Calculated properties

strontium nickel arsenide SrNi5As3 (space group Cmcm) by DFT (r2SCAN) -> calculated Eg 0.00 eV; vs experimental value: band gap 0 eV (a metal, no gap)
Gd(NO3)(OH)2 (space group P21) by r2SCAN+rVV10 -> calculated Eg 4.11 eV
perovskite LiNiH3 by DFT (r2SCAN) -> calculated Eg 0.00 eV
Co(H3PO4)2(H2PO4)2 (space group P-1) by r2SCAN+U+rVV10 -> calculated Eg 3.88 eV
Zr2SeS3 (space group C2/m) by r2SCAN+rVV10 -> calculated Eg 0.92 eV
KNa2BN2 (space group I4/mmm) by DFT (r2SCAN) -> calculated Eg 2.46 eV
Tl2Mn2O7 (space group Fd-3m) by r2SCAN+U -> calculated Eg 0.22 eV; vs experimental value: optical gap 1.6 eV (pyrochlore, 295 K, onset of optical conductivity, with absorption tail below, reflectance)
In2Se2S (space group C2/m) by r2SCAN+rVV10 -> calculated Eg 1.55 eV
Sr4Ti4O11 (space group Amm2) by r2SCAN+U -> calculated Eg 0.00 eV
NaGdO2 (space group I41/amd) by DFT (r2SCAN) -> calculated Eg 4.40 eV
strontium aluminum ruthenium oxide Sr4AlRuO8 (space group Cmmm) by DFT (r2SCAN) -> calculated Eg 1.33 eV
calcium hafnium oxide Ca4Hf4O11 (space group Pm) by DFT (r2SCAN) -> calculated Eg 0.93 eV
cadmium platinum fluoride CdPtF6 (space group R-3) by DFT (r2SCAN) -> calculated Eg 2.83 eV
lanthanum scandium oxide La3ScO6 (space group Cmc21) by DFT (r2SCAN) -> calculated Eg 4.37 eV
CuInTeS (space group Cc) by r2SCAN+rVV10 -> calculated Eg 0.47 eV
silver copper vanadium telluride Ag2CuVTe4 (space group P-42m) by r2SCAN+rVV10 -> calculated Eg 0.61 eV